Computed values

Ag1 Al1 Ge1 O4 (I-4)
functional: RPA@r2SCAN
energy of formation: -2.0 eV per atom

O5 Se1 Y2 (Aem2), at the lattice parameters of Bi2SeO5
functional: HSE06+D3(BJ)
calculated band gap: 5.5 eV

Cd1 O8 Zn7 (P3m1)
functional: r2SCAN meta-GGA
lowest optical phonon at the zone centre (negative if imaginary): 29.19 cm⁻¹
mean lattice thermal conductivity at 300 K: 15.75 W/(m K)
lattice thermal conductivity across the c axis at 300 K: 19.63 W/(m K)
lattice thermal conductivity along the c axis at 300 K: 7.996 W/(m K)
mean lattice thermal conductivity at 300 K with a single isotope of each element: 16.96 W/(m K)

Mo1 S4 Zr1 (Pm)
functional: GFN1-xTB (tight binding)
remark: doubtful: it relaxed to a cell whose proportions differ from the given one's by over 8%
bulk modulus: 51 GPa

Bi1 Lu2 O6 P1 (R3m)
functional: DFT (PBEsol)
lowest optical phonon at the zone centre (negative if imaginary): 48.01 cm⁻¹
mean electronic relative permittivity: 3.902
long-wavelength refractive index (mean over directions): 1.975
birefringence (extraordinary less ordinary index): -0.034

Pb1 S1 (P21/m)
functional: r2SCAN meta-GGA
volume: 30 Å³ per atom
expt.: Pb1 S1 (Fm-3m): volume = 26.15 Å³/atom (diffraction)

Al1 In1 S5 Se1 Zn3 (R3)
functional: DFT (PBEsol)
energy of formation: -0.8 eV per atom

Ag1 Mg1 Pd2 (Fm-3m)
functional: PET-OMat-S (machine-learned potential)
energy of formation: -0.5 eV per atom

Al4 Sc1 Zr1 (F-43m)
functional: DFT (PBEsol)
energy of formation: -0.5 eV per atom

TiPd2 (I4/mmm), +3% uniaxial strain along [100]
functional: DFT (PBEsol)
lowest optical phonon at the zone centre (negative if imaginary): 137.8 cm⁻¹

Al1 B1 O4 Zn1 (I-4), ε_biax = +1.6% in the (001) plane
functional: DFT-LDA
energy relative to the unstrained cell: 2.903 meV/atom
mean in-plane stress, positive in tension: 2.971 GPa

Pb5 Se6 Sn1 (P-3m1)
functional: r2SCAN meta-GGA
remark: without LO-TO splitting
top optical phonon: 153 cm⁻¹